Calculated properties

Formula  Space group  Case  Functional  Calculated band gap [eV]  lab value
CsK3Cl4  Cmmm  +4.5% biaxial strain in the (010) plane, other dimensions held  rVV10  4.24  -
AsGa2InP2  No. 119  at 1 GPa  HSE12  1.96  -
delafossite CuAlO2  R-3m  -  HSEsol  3.45  -
CdGa2Se4  P-42m  -  RS-DDH  2.05  CdGa2Se4 (I-4): band gap 2.43 eV (single crystal, photoelectric measurements)
half-Heusler LiPZn  -  at 6 GPa  rSCAN  1.47  LiPZn (F-43m) at ambient pressure: band gap 2.12 eV (95 K)
AlP3  No. 166  -  HSEsol  0.00  -
AuIn3Pd2  No. 164  -  rev-vdW-DF2  0.00  -
CuHfNi2  No. 139  -  LDA  0.00  -
Cr3Ge  No. 223  (001) plane strained biaxially by -1%  MS2  0.00  unstrained Cr3Ge (A15, Pm-3n): band gap 0 eV (a metal, no gap)
C3Ca2  No. 58  -  TASK  2.40  -
ordered Ga1.5Al0.5PBi  No. 156  -  HSE06  0.00  -
Al3B3P4As2  P3m1  -  HSE06  0.98  -
Au2LaPd3  No. 191  -  r2SCAN  0.00  -
LaSr  No. 187  -  PBEsol  0.00  -
Al2GaIn3N6  No. 156  (0001) plane strained biaxially by -2.4%  PBEsol  0.31  -
Cd4SeTe3  Cmmm  on the lattice of Ca4SeTe3  WC  0.00  -
O3S  No. 14  -  DD-PBE0+SOC  10.12  -
NbCu  Cmcm  -  mTASK  0.00  -
baddeleyite-type NOTa  -  (001) plane strained biaxially by -1%  DD-r2SCANH  3.16  unstrained NOTa (P21/c): band gap 2.5 eV (approximate value)
ordered Mg0.5Cd0.25Zn0.25O  No. 115  +1% [001] uniaxial strain, lateral dimensions fixed  M06-SX  3.15  -
O2Ti(B)  -  -  HSE06  4.35  band gap 3.0 eV (TiO2 (B), n-type)
Au2CaMg  No. 12  -  SG4  0.00  -
ordered Sc0.5Al0.5N  No. 156  at 10 GPa  HSE06  2.99  -
Zn3HgS3Se  Amm2  -  HSE06  1.98  -